Calculated properties

We ran r2SCAN+D3 on Eu3Sb4S9 in Pnma and found that its net magnetic moment μ is 1.29 μB per atom.
We ran HSEsol on CrBr3 in R-3 and found that its volume per atom is 27.6 A^3/atom. Experiment gives it a volume of 25.74 Å³/atom (diffraction).
When tetragonal SrWO₄ is calculated with PBE0 (remark: the highest of several in any direction), the LO phonon frequency at Γ is 922 cm-1.
We ran RPBE on tetragonal BaC₂ and found that its volume per atom is 24.3 A^3/atom.
We ran vdW-DF-cx on chalcopyrite LiInTe₂ and found that its ΔH_f is -0.56 eV/atom.
When ω-WB₂ is calculated with vdW-DF2, the elastic stiffness constant C33 is 551 GPa, the elastic stiffness constant C44 is 181 GPa and the elastic stiffness constant C66 is 204 GPa.
We ran r2SCAN on triclinic CuWO₄ and found that its ΔH_f is -1.79 eV/atom. In experiments on it, the formation enthalpy is -1105 kJ/mol (298 K).
When monoclinic GaTe is calculated with revPBE (remark: it relaxed far from the starting structure), the ΔH_f is -0.42 eV/atom. As measured, it has a formation enthalpy of -78 kJ/mol (298 K, calorimetry).
We ran PBEsol on L21 Co₂TiAl and found that its ΔH_f is -0.64 eV/atom. When Co2TiAl (Fm-3m) is measured, the formation enthalpy is -220 kJ/mol, or -0.57 eV/atom (powder, 298 K, high-temperature direct synthesis calorimetry).
When Ta2AlC MAX phase in P63/mmc is calculated with LDA, the ΔH_f is -0.58 eV/atom.
We ran B3LYP on the thallium silver selenide TlAgSe₂ in P3̄1m and found that its calculated band gap E_g is 0.00 eV. Experimentally, TlAgSe2 (phase not stated) has a band gap of 0.72 eV.
When pyrophanite (MnTiO₃) in R3̄ is calculated with B3LYP, the NAC-corrected ω_max at Γ is 749 cm-1.